| Crystal | Space group | Case | Theory | Remark | Result | lab value |
|---|---|---|---|---|---|---|
| trigonal Pt3Se4Te2 | P3m1, no. 156 | -1% biaxial strain parallel to (0001) | rev-vdW-DF2 | - | cell volume per atom 21.8 Å³/atom | - |
| orthorhombic Mg3PAs | Pmm2, no. 25 | - | WC | doubtful | electron effective mass m* 0.36 m_e | - |
| monoclinic TlBiOSe | C2/m, no. 12 | - | MACE-MPA-0 (machine-learned potential) | - | cell volume per atom 24.7 Å³/atom | - |
| cubic YHF | F-43m, no. 216 | at p = 12 GPa | DFT-PBE | - | frequency of the lowest Γ-point optical mode (negative values denote imaginary frequencies) 352.9 1/cm | - |
| tetragonal Sr2HfZrO6 | I4/m, no. 87 | - | DFT-r2SCAN | - | m_h* (harmonic average over directions) 2.314 m_e | - |
| antifluorite Ca2Si | - | - | r2SCAN+D3(BJ) | - | ΔE_f -0.54 eV/atom | Ca2Si (Pnma): formation enthalpy -168 kJ/mol (powder, 298 K, Knudsen effusion mass spectrometry and microbalance) |
| wurtzite GaSb | P63mc, no. 186 | - | PET-OMAD-S (machine-learned potential) | - | cell volume per atom 28.5 Å³/atom | - |
| cubic Ge3N4 | I-43d, no. 220 | - | DFT-PBEsol | - | density 5.766 g cm⁻³; average nearest-neighbor distance 1.848 angstrom; a 6.808 angstrom; min. NN distance for Ge 1.848 angstrom | Ge3N4 (rhombohedral, R-3): density 5.25 g/cm³ (pycnometry) |
| rhombohedral Hf3Si3N8 | R-3m, no. 166 | - | PET-MAD-S 1.6 (machine-learned potential) | - | C44 143.7 GPa; ν (Hill average) 0.241; aggregate compressional wave velocity V_P 7.591 km s⁻¹; polycrystalline transverse sound velocity 4.437 km s⁻¹; Debye temperature derived from elastic moduli 664.0 K | - |
| hexagonal LaTiAl4 | P6/mmm, no. 191 | under uniaxial strain of +4.5% in the [11-20] direction, other dimensions fixed | DFT-PBEsol | - | frequency of the lowest Γ-point optical mode (negative values denote imaginary frequencies) 121.5 1/cm | - |
| trigonal ScInTe3 | P3m1, no. 156 | - | PBE+D3(BJ) | without LO-TO splitting | maximum zone-center phonon frequency (no LO-TO splitting) 288 1/cm | - |
| rhombohedral Fe2CoNi2 | R-3m, no. 166 | -1.5% biaxial strain parallel to (0001) | DFT-PBEsol | - | cell volume per atom 10.5 Å³/atom | - |
| matlockite (PbFCl) | - | - | DFT-PBE | - | cell volume per atom 21.1 Å³/atom | volume 20.31 Å³/atom (diffraction) |
| trigonal GaIn5P3As3 | P3m1, no. 156 | - | DFT-r2SCAN | - | cell volume per atom 26.1 Å³/atom | - |
| tetragonal ZrTiN2 | P4/mmm, no. 123 | - | DFT (LDA) | - | ΔE_f -2.33 eV/atom | - |
| WMoS4 | - | sheet, +2% uniaxial strain along a shortest lattice vector, other dimensions held | HSE06@PBE | - | valence band maximum below the vacuum level 6.04 eV | - |
| trigonal WCrAl10 | P312, no. 149 | - | SevenNet-l3i5 (machine-learned potential) | - | C44 40.45 GPa | - |
| orthorhombic Mg2CdO3 | Immm, no. 71 | -3% biaxial strain parallel to (001) | PET-OMat-S+D3(BJ) (machine-learned potential) | - | cell volume per atom 10.4 Å³/atom | - |
| rhombohedral Tl6WO6 | R-3, no. 148 | - | DFT-PBE | - | cell volume per atom 24.2 Å³/atom | - |
| Ti3V3Al2C4 | P-3m1 | - | PET-MAD-S 1.6 (machine-learned potential) | - | C44 145.1 GPa; ν (Hill average) 0.174; aggregate compressional wave velocity V_P 8.372 km s⁻¹; polycrystalline transverse sound velocity 5.257 km s⁻¹; Debye temperature derived from elastic moduli 758.4 K | - |
| orthorhombic YSc2Ga2N5 | Imm2, no. 44 | - | DFT (LDA) | - | cell volume per atom 11.0 Å³/atom | - |
| H2CoO2 | P-3m1 | +1.6% biaxial strain in the (0001) plane | DFT-r2SCAN | - | magnetic moment per atom 0.60 μB/atom | - |
| 1T-PtSe2 | - | -1.5% biaxial strain parallel to (0001) | optB88-vdW | doubtful: it relaxed to a cell whose proportions differ from the given one's by over 8% | calculated band gap 0.00 eV | PtSe2 (1T, P-3m1): band gap 0.62 eV (film, bilayer, scanning tunneling spectroscopy) |
| orthorhombic CuBiH4 | Cmmm, no. 65 | - | optB88-vdW | - | cell volume per atom 11.5 Å³/atom | - |